Calculated properties

r²SCAN+SOC predicts that tetragonal ZrTiZn [P4/mmm] has a volume per atom of 18 Å^3/atom.
r²SCANh predicts that trigonal Ga2Al4P3As3 [P3m1] has a theoretical bandgap of 2.0 eV.
PBEsol predicts that monoclinic CaCdBi2S4Br2 [C2/m] has a directional harmonic mean hole mass ⟨1/mh*⟩⁻¹ of 0.723 m0, a modulus of rigidity (Hill average) of 18.33 GPa, an E_Hill of 47.61 GPa, an ω_max(Γ) of the simulation cell of 298.3 cm-1, a ΔH_mix relative to CaBiS2Br (C2/m) and CdBiS2Br (C2/m) of -13.47 meV/atom and a Hill-averaged Poisson ratio of 0.299.
PBEsol gives La2PtZn [Amm2] an intrinsic resistivity at 300 K of 94 μΩ-cm.
r²SCAN predicts that orthorhombic Sc2Pd2LiAu [Amm2] has a lowest Γ-point phonon frequency excluding acoustic modes (imaginary reported as negative) of 27.70 cm-1.
PBEsol gives trigonal SrGaAs [P3m1] a modulus of rigidity (Hill average) of 23.96 GPa, an E_Hill of 61.12 GPa, an elastic modulus C11 of 84.49 GPa, an elastic modulus C12 of 28.65 GPa and an elastic modulus C13 of 34.06 GPa.
HSE06+D3 predicts that trigonal Cd2Al2Se3Te2 [P-3m1] (in the Mg2Al2Se3Te2 lattice) has a theoretical minimum direct energy gap of 1.815 eV.
PBEsol gives ZnMoO4 [P2/c] a lowest Γ-point phonon frequency excluding acoustic modes (imaginary reported as negative) of 91.53 cm-1.
PBEsol gives tetragonal ordered In0.5Ga0.25Al0.25P [P-4m2] a theoretical minimum direct energy gap of 1.261 eV.
HSE06 predicts that Ga2AsBi [I-42d] has a K0 of 55 GPa.
rVV10 gives Sn4Se5Te3 [P3m1] (remark: doubtful) a density of electronic states g(E) within roughly 0.4 eV on either side of the Fermi level of 0.580 states/eV per atom.
PET-MAD-S 1.6 (machine-learned potential) predicts that ScAu4Sn [F-43m] has a K0 of 104 GPa.
PBEsol predicts that monoclinic Ba6Se3TeS2 [C2/m] (-1% equibiaxial strain in (001)) has an εs of 15.
PBEsol gives tetragonal CuNb2Sb3 [P-4m2] (uniaxially strained by -0.75% along [001]) a density of electronic states g(E) within roughly 0.2 eV on either side of the Fermi level of 0.559 states/eV per atom, a strain energy of 0.604 meV/atom and a longitudinal stress in uniaxial tension (+) or compression (−) of -1.450 GPa.
HSE06 gives tetragonal YAlO2S [P4mm] (remark: without LO-TO splitting) a maximum zone-center phonon frequency (no LO-TO splitting) of 632 cm-1.
r²SCAN predicts that BaAl2S4 [Ama2] (remark: without LO-TO splitting) has a maximum zone-center phonon frequency (no LO-TO splitting) of 488 cm-1.
PBEsol gives orthorhombic ordered MgZn0.5Cd0.5SnO4 [Imm2] a modulus of rigidity (Hill average) of 57.09 GPa, an E_Hill of 150.7 GPa, a Hill-averaged Poisson ratio of 0.320, an isotropic aggregate VP of 6.096 km s⁻¹ and a polycrystalline transverse sound velocity of 3.138 km s⁻¹.
HLE17 predicts that Cu2InAlO4 [P2/m] has an electron effective mass of 0.50 m0.
PBEsol predicts that tetragonal K2CdO2 [I4/mmm] has an elastic modulus C33 of 99.11 GPa, an elastic modulus C44 of 10.08 GPa, a Hill-averaged Poisson ratio of 0.297, an isotropic aggregate VP of 3.855 km s⁻¹, a polycrystalline transverse sound velocity of 2.072 km s⁻¹ and a ΘD (elastic) of 249.4 K.
PBEsol predicts that NaLiTlSb [R3m] (remark: doubtful: it relaxed to a cell whose proportions differ from the given one's by over 8%) has a density of electronic states g(E) within roughly 0.2 eV on either side of the Fermi level of 0.234 states/eV per atom, a mean Fermi velocity ⟨vF⟩ of 4.597 10⁵ m/s, a modulus of rigidity (Hill average) of 6.39 GPa, an E_Hill of 17.15 GPa, an elastic modulus C11 of 40.93 GPa and an elastic modulus C12 of 16.74 GPa.
HSE06 predicts that monoclinic ordered In0.75Al0.25P [Pm] has a theoretical bandgap of 1.9 eV. When In0.75Al0.25P (alloy, P63mc) is measured, the band gap is 2.05 eV (nanostructure, 300 K, cathodoluminescence).
TM predicts that cubic Co2Si [Fm-3m] (in the Ir2Si lattice) has a density of electronic states g(E) within roughly 0.2 eV on either side of the Fermi level of 1.609 states/eV per atom, a mean Fermi velocity ⟨vF⟩ of 2.296 10⁵ m/s, a spin polarization P close to the Fermi level of -74.30 % and a maximum local spin moment of 0.700 Bohr magnetons.
AM05 predicts that trigonal Mn2NiPt9 [P-3m1] (+2.4% equibiaxial strain in (0001)) has a net spin moment of 0.8 μB per atom.
r²SCAN gives orthorhombic Sr2CdAu [Amm2] a density of electronic states g(E) within roughly 0.2 eV on either side of the Fermi level of 0.683 states/eV per atom, a mean Fermi velocity ⟨vF⟩ of 4.329 10⁵ m/s, a Drude plasma energy ħω_p averaged over directions of 3.766 eV and a mean ρ0 × λ over crystal directions of 20.11 10⁻¹⁶ Ω m².
SCAN predicts that rhombohedral CaYS2 [R-3m] (remark: doubtful: it includes the strain energy of another functional's geometry) has a formation energy from the elements of -2.4 eV per atom.
PBEsol gives beta-Sn [I41/amd] (-1% equibiaxial strain in (110)) a theoretical bandgap of 0.0 eV. Measurements on unstrained Sn (I41/amd) find a band gap of 0 eV (a metal, no gap).
r²SCAN predicts that tetragonal TaSb2 [P4/nmm] has a volume per atom of 23 Å^3/atom.
BEEF-vdW gives tetragonal ordered In0.5Al0.5N [I-42d] (uniaxially strained by -0.5% along [001]) a theoretical bandgap of 1.3 eV. Measurements on In0.5Al0.5N (alloy, wurtzite, P63mc) find an optical gap of 2.56 eV (film, sputtered on sapphire, degenerate n-type 10^20-10^21 cm-3, Burstein-Moss shifted).
MACE-MPA-0 (machine-learned potential) gives monoclinic Eu6STe5 [C2/m] a formation energy from the elements of -1.8 eV per atom.
mTASK gives SrCuO2 [Cmcm] (at 7.5 GPa) a density of electronic states g(E) within roughly 0.2 eV on either side of the Fermi level of 0.153 states/eV per atom.
PET-OMAD-S (machine-learned potential) gives monoclinic ordered Cs0.25Rb0.75I2 [Cm] a volume per atom of 51 Å^3/atom.
PBEsol predicts that tetragonal NaBaAgSnS4 [I-4] has a volume per atom of 25 Å^3/atom.